{"compound": "Bi4Sb2Se3", "space_group": "P-3m1", "method": "MACE-MPA-0+D3(BJ) (machine-learned potential)", "volume [Å³ per atom]": 29.7}
{"compound": "B1 zinc telluride", "method": "PBEsol", "formation energy [eV per atom]": -0.17, "observed": "ZnTe (F-43m): formation enthalpy = -117.57 kJ/mol"}
{"compound": "Fe4CoAl2", "space_group": "R-3m", "system": "at a pressure of 2 GPa", "method": "MS-B86bl", "density of states within about 0.2 eV of the Fermi level [states/eV per atom]": 0.651, "spin polarisation near the Fermi level [%]": -14.69, "largest spin moment on one atom [μB]": 2.192}
{"compound": "C2H4O2SSe", "space_group": "Pc", "system": "uniaxially strained by -2% along [010]", "method": "r²SCAN+D3(BJ)", "volume [Å³ per atom]": 11.4, "observed": "unstrained C2H4O2SSe (Pc): volume = 11.87 Å³/atom (173 K, diffraction)"}